Relaxed structures from a DFT study of Cu on Hf's site in HfO2 (P21/c); Cu relaxed off the site

They can include metastable forms, forms that only their symmetry keeps from distorting, and reference structures, such as a clean host or a free molecule. Many lattices were held, and may come from another functional.

A supercell with the defect (1 Cu, 23 Hf and 48 O atoms, charge -2, net moment 1 μB), relaxed in r2SCAN:
72
Lattice="5.95 -5.1583 -5.2013 5.95 5.1583 -5.2013 9.3195 0 5.1823" pbc="T T T"
Cu 13.076 0.139 -9.456
O 11.054 1.426 -7.793
O 11.61 -1.444 -7.652
O 8.392 0.809 -6.977
Hf 10.216 -0.193 -6.771
Hf 15.143 -0.185 -6.776
O 13.505 0.851 -6.821
Hf 7.301 -2.787 -6.268
Hf 7.266 2.347 -6.289
Hf 12.341 2.321 -6.313
O 14.092 -1.773 -6.047
O 9.006 -1.714 -6.034
O 8.996 3.408 -6.04
O 10.787 1.232 -5.263
O 15.884 1.257 -5.32
O 6.209 -1.256 -5.1
O 16.366 -1.252 -5.104
O 11.317 -1.244 -5.084
O 6.179 3.844 -5.142
O 8.011 -3.344 -4.377
O 7.991 1.744 -4.379
O 13.053 1.785 -4.325
Hf 4.687 -2.435 -4.093
Hf 9.72 -2.352 -4.14
Hf 14.812 -2.37 -4.136
Hf 9.721 2.809 -4.124
Hf 14.801 2.795 -4.143
Hf 6.84 0.206 -3.695
Hf 11.919 0.228 -3.681
Hf 17.007 0.214 -3.7
O 18.719 -0.842 -3.467
O 8.615 4.359 -3.477
O 8.592 -0.812 -3.431
O 13.658 -0.833 -3.447
O 10.373 -3.811 -2.718
O 5.268 1.273 -2.734
O 10.352 1.344 -2.694
O 15.428 1.332 -2.728
O 5.821 -1.321 -2.511
O 10.866 -1.319 -2.487
O 15.938 -1.337 -2.509
O 10.877 3.826 -2.512
O 12.662 -4.317 -1.788
O 2.499 0.833 -1.779
O 7.566 0.846 -1.789
O 12.646 0.836 -1.768
Hf 4.227 -0.24 -1.538
Hf 9.29 -0.214 -1.524
Hf 14.374 -0.23 -1.528
Hf 11.501 -2.801 -1.087
Hf 6.39 2.365 -1.099
Hf 11.489 2.382 -1.086
O 13.232 -1.751 -0.847
O 8.133 -1.719 -0.826
O 13.21 3.435 -0.842
O 15.029 -3.913 -0.156
O 4.841 1.246 -0.123
O 9.932 1.244 -0.112
O 15.018 1.227 -0.131
O 5.335 -1.239 0.091
O 10.442 -1.244 0.094
O 12.227 -3.431 0.803
O 7.133 1.733 0.831
O 12.235 1.734 0.811
Hf 13.98 2.822 1.084
Hf 5.965 0.211 1.517
Hf 11.095 0.208 1.502
O 12.811 -0.879 1.757
O 7.713 -0.827 1.764
O 9.523 1.322 2.465
O 10.01 -1.338 2.676
Hf 8.446 -0.222 3.667

A supercell with the defect (1 Cu, 47 Hf and 96 O atoms, charge -2, net moment 1 μB), relaxed in r2SCAN:
144
Lattice="-4.2297 10.3166 -5.1886 -4.2297 -10.3166 -5.1886 -6.8102 0 10.3962" pbc="T T T"
O -8.753 -1.446 -7.623
O -6.847 -4.333 -6.966
O -6.862 0.852 -6.791
Hf -10.142 -0.195 -6.741
Hf -8.015 -2.799 -6.282
Hf -8.021 2.328 -6.287
O -6.268 -1.779 -6.029
O -6.281 3.444 -6.002
O -4.476 -9.07 -5.322
O -4.477 -3.914 -5.3
O -4.47 1.254 -5.292
O -4.476 6.39 -5.303
O -9.577 1.236 -5.23
O -9.054 -1.251 -5.056
O -7.27 -3.432 -4.352
O -7.267 6.892 -4.366
O -7.309 1.784 -4.299
Hf -5.494 -7.585 -4.073
Hf -10.627 -2.353 -4.115
Hf -5.548 -2.363 -4.12
Hf -5.56 2.785 -4.115
Hf -5.52 7.981 -4.081
Hf -8.41 -4.956 -3.667
Hf -3.341 -4.94 -3.679
Hf -8.434 0.224 -3.662
Hf -3.35 0.21 -3.687
Hf -8.422 5.379 -3.675
Hf -3.342 5.361 -3.682
O -6.693 -6.031 -3.405
O -11.794 -0.845 -3.397
O -6.698 -0.834 -3.423
O -6.703 4.319 -3.408
O -9.986 -3.833 -2.701
O -4.907 -3.822 -2.705
O -10.006 1.334 -2.666
O -4.912 1.317 -2.702
O -4.909 6.425 -2.721
O -5.08 -8.883 -2.571
O -4.367 -6.454 -2.491
O -9.501 -1.333 -2.475
O -4.41 -1.33 -2.485
O -9.497 3.829 -2.478
O -4.41 3.803 -2.488
O -7.695 -4.324 -1.766
O -2.601 -4.288 -1.784
O -12.787 0.842 -1.755
O -2.609 0.847 -1.786
O -7.698 6.003 -1.766
O -7.711 0.83 -1.746
Hf -5.961 -5.386 -1.52
Hf -11.064 -0.22 -1.499
Hf -5.974 -0.213 -1.514
Hf -5.967 4.938 -1.519
Hf -8.862 -2.803 -1.077
Hf -3.764 -2.789 -1.071
Hf -8.866 2.363 -1.062
Hf -3.755 2.359 -1.073
Hf -8.84 7.535 -1.068
O -7.137 -6.892 -0.805
O -12.223 -1.746 -0.82
O -7.134 -1.743 -0.826
O -2.068 -1.707 -0.808
O -7.135 3.418 -0.818
O -2.039 3.412 -0.821
O -7.142 8.599 -0.797
O -10.42 -3.917 -0.103
O -5.337 -3.904 -0.11
O -10.429 1.246 -0.085
O -5.342 1.251 -0.107
O -10.423 6.415 -0.101
O -5.34 6.403 -0.108
O -9.929 -6.408 0.122
O -4.855 -6.393 0.115
O -9.923 -1.253 0.108
O -4.851 -1.243 0.112
O -9.916 3.918 0.115
O -4.837 3.908 0.111
O -8.135 -8.574 0.841
O -13.218 -3.438 0.832
O -8.13 -3.426 0.823
O -8.136 1.734 0.835
O -3.045 1.73 0.821
O -13.216 1.821 0.845
O -8.127 6.89 0.831
Cu -14.1 0.142 0.971
Hf -6.397 -7.522 1.091
Hf -6.406 -2.365 1.08
Hf -11.508 -2.347 1.095
Hf -11.509 2.797 1.094
Hf -6.406 2.79 1.081
Hf -9.296 -4.94 1.531
Hf -9.31 0.208 1.537
Hf -4.198 0.219 1.528
Hf -9.291 5.374 1.529
O -12.608 -0.8 1.737
O -7.565 -5.995 1.783
O -7.57 -0.846 1.775
O -2.506 -0.849 1.772
O -7.562 4.311 1.78
O -12.63 4.356 1.779
O -10.864 -3.828 2.5
O -5.76 -3.826 2.485
O -10.853 1.347 2.51
O -5.784 1.332 2.488
O -10.849 6.501 2.496
O -10.354 -6.485 2.718
O -10.348 -1.334 2.701
O -5.282 -1.336 2.707
O -10.353 3.837 2.725
O -5.267 3.82 2.71
O -10.354 8.991 2.701
O -8.558 -4.293 3.421
O -8.556 0.849 3.421
O -3.507 0.82 3.434
O -8.555 5.995 3.424
Hf -12.037 -0.182 3.643
Hf -11.932 -5.388 3.698
Hf -6.83 -5.36 3.677
Hf -6.835 -0.213 3.676
Hf -11.932 4.939 3.694
Hf -6.833 4.938 3.681
Hf -9.71 -7.947 4.144
Hf -9.741 -2.775 4.118
Hf -9.73 2.357 4.128
Hf -4.619 2.352 4.118
Hf -9.733 7.52 4.123
O -7.979 -6.876 4.365
O -8 -1.724 4.376
O -7.993 3.422 4.381
O -6.194 1.246 5.087
O -10.783 -6.402 5.311
O -10.798 -1.251 5.313
O -5.7 -1.245 5.302
O -10.78 3.9 5.315
O -10.809 9 5.269
O -8.992 -3.413 6.014
O -8.977 1.717 6.017
Hf -7.268 -2.361 6.272
Hf -7.259 2.789 6.281
Hf -5.059 0.216 6.717
O -8.429 -0.852 6.978
O -8.423 4.296 6.982
O -6.618 1.33 7.679
Hf -7.692 -0.221 8.884

A supercell with the defect (1 Cu, 23 Hf and 48 O atoms, charge -2, net moment 1 μB), relaxed in HSE06:
72
Lattice="5.9533 -5.1465 -5.1997 5.9533 5.1465 -5.1997 9.3196 0 5.1751" pbc="T T T"
Cu 13.081 0.134 -9.44
O 11.069 1.421 -7.796
O 11.604 -1.442 -7.651
O 8.403 0.821 -6.993
Hf 10.216 -0.19 -6.774
Hf 15.152 -0.184 -6.782
O 13.533 0.877 -6.849
Hf 7.307 -2.778 -6.269
Hf 7.271 2.342 -6.288
Hf 12.35 2.315 -6.314
O 14.086 -1.75 -6.035
O 9.003 -1.694 -6.024
O 8.992 3.413 -6.03
O 10.802 1.231 -5.269
O 15.899 1.257 -5.326
O 6.207 -1.256 -5.099
O 16.365 -1.251 -5.107
O 11.315 -1.243 -5.084
O 6.177 3.832 -5.143
O 8.033 -3.351 -4.403
O 8.005 1.724 -4.398
O 13.069 1.765 -4.346
Hf 14.806 2.79 -4.151
Hf 14.815 -2.363 -4.144
Hf 9.723 -2.346 -4.146
Hf 9.725 2.803 -4.129
Hf 6.845 0.206 -3.696
Hf 11.925 0.227 -3.684
Hf 17.014 0.214 -3.706
O 18.715 -0.852 -3.462
O 8.61 4.329 -3.465
O 8.586 -0.825 -3.42
O 13.653 -0.846 -3.437
O 10.387 -3.803 -2.726
O 5.277 1.268 -2.74
O 10.364 1.34 -2.702
O 15.439 1.328 -2.737
O 5.817 -1.316 -2.512
O 10.863 -1.313 -2.489
O 15.935 -1.33 -2.515
O 10.877 3.82 -2.514
O 12.677 -4.291 -1.808
O 2.507 0.841 -1.794
O 12.659 0.849 -1.788
O 7.579 0.862 -1.809
Hf 4.228 -0.239 -1.543
Hf 9.292 -0.211 -1.531
Hf 14.377 -0.229 -1.536
Hf 11.507 -2.793 -1.092
Hf 6.393 2.36 -1.102
Hf 11.494 2.378 -1.091
O 8.125 -1.695 -0.814
O 13.227 -1.732 -0.838
O 13.204 3.443 -0.833
O 15.045 -3.902 -0.168
O 4.852 1.245 -0.131
O 9.942 1.245 -0.122
O 15.03 1.225 -0.141
O 5.328 -1.237 0.088
O 10.438 -1.242 0.089
O 12.24 -3.437 0.781
O 7.145 1.714 0.809
O 12.245 1.718 0.791
Hf 14.008 -2.429 1.079
Hf 13.979 2.816 1.073
Hf 5.97 0.211 1.512
Hf 11.099 0.208 1.495
O 12.807 -0.889 1.761
O 7.706 -0.84 1.773
O 9.533 1.319 2.453
O 10.004 -1.332 2.668
Hf 8.446 -0.22 3.658

A supercell with the defect (1 Cu, 23 Hf and 48 O atoms, charge -2, net moment 1 μB), relaxed in PBEsol:
72
Lattice="5.9388 -5.1564 -5.1834 5.9388 5.1564 -5.1834 9.2859 0 5.1461" pbc="T T T"
Cu 13.061 0.148 -9.462
O 11.024 1.429 -7.765
O 11.594 -1.443 -7.64
O 8.372 0.792 -6.94
Hf 10.203 -0.199 -6.754
Hf 15.112 -0.189 -6.759
O 13.456 0.819 -6.767
Hf 7.283 -2.791 -6.252
Hf 7.25 2.341 -6.271
Hf 12.307 2.315 -6.296
O 14.07 -1.797 -6.055
O 8.995 -1.73 -6.032
O 8.985 3.392 -6.039
O 15.839 1.256 -5.307
O 10.754 1.232 -5.245
O 6.204 -1.25 -5.096
O 11.295 -1.24 -5.085
O 16.328 -1.245 -5.114
O 6.173 3.848 -5.135
O 7.965 1.763 -4.355
O 7.981 -3.323 -4.349
O 13.008 1.809 -4.301
Hf 4.685 -2.425 -4.082
Hf 14.778 -2.364 -4.139
Hf 9.704 -2.345 -4.135
Hf 9.704 2.814 -4.119
Hf 14.768 2.799 -4.145
Hf 6.821 0.212 -3.688
Hf 11.886 0.234 -3.68
Hf 16.959 0.22 -3.705
O 13.632 -0.814 -3.466
O 18.676 -0.828 -3.489
O 8.608 4.384 -3.492
O 8.58 -0.794 -3.444
O 10.339 -3.806 -2.709
O 5.252 1.276 -2.721
O 10.32 1.346 -2.688
O 15.382 1.333 -2.728
O 5.813 -1.323 -2.518
O 10.844 -1.321 -2.501
O 15.901 -1.339 -2.528
O 10.851 3.823 -2.525
O 12.619 -4.333 -1.782
O 2.49 0.82 -1.766
O 7.538 0.826 -1.776
O 12.604 0.818 -1.762
Hf 4.222 -0.245 -1.539
Hf 9.271 -0.219 -1.532
Hf 14.341 -0.234 -1.542
Hf 11.465 -2.803 -1.097
Hf 6.369 2.357 -1.104
Hf 11.452 2.376 -1.098
O 13.205 -1.769 -0.877
O 8.12 -1.74 -0.852
O 13.182 3.416 -0.873
O 14.979 -3.912 -0.169
O 4.821 1.243 -0.122
O 9.899 1.241 -0.118
O 14.97 1.228 -0.143
O 5.328 -1.237 0.072
O 10.418 -1.241 0.068
O 12.183 -3.411 0.797
O 7.1 1.753 0.833
O 12.19 1.752 0.802
Hf 13.942 2.825 1.058
Hf 5.939 0.216 1.5
Hf 11.057 0.214 1.477
O 12.779 -0.862 1.714
O 7.698 -0.805 1.725
O 9.489 1.324 2.448
O 9.983 -1.34 2.638
Hf 8.423 -0.226 3.633
